{"compound": "TiNaF4", "space_group": "Fdd2", "method": "r2SCAN+U", "average volume per atom [Å³ per atom]": 13.1, "measured": "TiNaF4 (Pbcn): volume = 13.21 Å³/atom (diffraction)"}
{"compound": "Bi2AcO4I", "space_group": "Pmmn", "method": "r2SCAN+rVV10", "ρ [g/cm³]": 8.52, "cohesive energy (E_coh) [eV per atom]": 4.71}
{"compound": "Mg2FeC6N6", "space_group": "P-31m", "method": "DFT-r2SCAN", "net magnetic moment μ [μB/atom]": 0.00}
{"compound": "V2Nb", "space_group": "Fd-3m", "method": "DFT-PBE", "formation energy from the elements [eV per atom]": -0.04}
{"compound": "KLiSi2O5", "space_group": "P21", "method": "DFT-HSE06", "calculated min. direct gap [eV]": 6.72}
{"compound": "Cu3NaO2", "space_group": "Ibam", "method": "DFT-PBE", "formation energy from the elements [eV per atom]": -0.66}
{"compound": "BiAu2KP2", "space_group": "C2/c", "method": "r2SCAN+rVV10", "average volume per atom [Å³ per atom]": 24.7}
{"compound": "Li2FeS2O8", "space_group": "P-3", "method": "r2SCAN+U", "remark": "the magnetic order is undecided", "maximum local magnetic moment [μ_B]": 3.54, "magnetization [T]": 0.31, "min(E_non-FM) − EFM [meV per magnetic atom]": 0.0, "measured": "Li2FeS2O8 (P21/c): ordered moment = 3.23 μB (for Fe, 1.85 K, neutron powder diffraction)"}
{"compound": "IrFe2O6", "space_group": "P4_2/mnm", "method": "r2SCAN+U", "average volume per atom [Å³ per atom]": 10.5}
{"compound": "Fe2CaSrO6", "space_group": "Imm2", "method": "r2SCAN+U", "formation energy from the elements [eV per atom]": -2.22}
{"compound": "Mg5Sb2Te2", "space_group": "F-43m", "method": "DFT-r2SCAN", "ρ [g/cm³]": 3.60, "ΔE vs. competing phases [meV per atom]": 110, "cohesive energy (E_coh) [eV per atom]": 2.67}
{"compound": "aluminum trifluoride", "space_group": "Im-3", "method": "DFT-r2SCAN", "ρ [g/cm³]": 3.16, "ΔE vs. competing phases [meV per atom]": -3831, "cohesive energy (E_coh) [eV per atom]": 5.42, "measured": "AlF3 (R-3c): cohesive energy = 2067.5 kJ/mol, or 5.3571 eV per atom (298.15 K, enthalpy of atomisation at 298 K); AlF3 (trigonal, R-3c): density = 3.1 g/cm³"}